Computed values

crystal; space group; system; measured; theory; remark; cell volume per atom [Å³ per atom]
Ge2 Sb1 Sc1 Te5; P3m1; -; -; rev-vdW-DF2; -; 29.1
Ca2 Li1 O6 Os1; Fm-3m; at 6 GPa; -; PET-OMAD-S (machine-learned potential); -; 10.5
Au1 In3; C2/m; -1.5% biaxial strain in the (001) plane; -; PW91; -; 25.2
TiCo; Pm-3m; -0.75% biaxial strain in the (001) plane; -; PBEsol; -; 12.6
cadmium(II) telluride; -; -; volume = 34.01 Å³/atom (diffraction); r2SCAN; -; 35.0
molybdenum mononitride; P63/mmc; -; MoN (P63mc): volume = 10.01 Å³/atom (diffraction); r2SCAN+D3(BJ); -; 9.9
Fe1 Mn2 Pt1; F-43m; -; -; SevenNet-0 (machine-learned potential); -; 13.6
As4 Ge3; P63/m; -; -; r2SCAN; -; 26.9
Ba1 Mo2 O6 Sr1; P4/mmm; -1.2% biaxial strain in the (001) plane; -; PET-OMat-S (machine-learned potential); -; 13.7
Ge1 Hf4 O16 Si2 Sn1; P-4m2; +0.8% uniaxial strain along [001]; -; MACE-MPA-0 (machine-learned potential); -; 11.9
Co1 F4 Li1; P21/c; -2% uniaxial strain along [100]; unstrained Co1 F4 Li1 (P21/c): volume = 10.65 Å³/atom (diffraction); MACE-MPA-0 (machine-learned potential); not the ground state; 11.5
Cl1 P1 Rb4; P-6m2; at 2 GPa; -; revPBE; -; 34.9
Hf2ZrCN2; C2/m; Immm order; -; PBEsol; -; 11.8
gallium monophosphide; -; -; volume = 20.24 Å³/atom (diffraction); PBEsol; -; 20.1
zinc metasilicate; C2/m; +1% uniaxial strain along [010]; unstrained ZnSiO3 (C2/c): volume = 11.05 Å³/atom (diffraction); MACE-MPA-0 (machine-learned potential); -; 9.9
Ba1 O7 Sn2 Zr1; Imma; -; -; SevenNet-l3i5+D3(BJ) (machine-learned potential); -; 13.7